Calculated properties

Calculations on Cr2AlC MAX phase with RPBE yield a bulk modulus K of 164 GPa. Experimentally, it has a bulk modulus of 166 GPa (compression in a diamond-anvil cell).
With LAK, we obtain for BaB6 in Pm-3m a bulk modulus K of 148 GPa.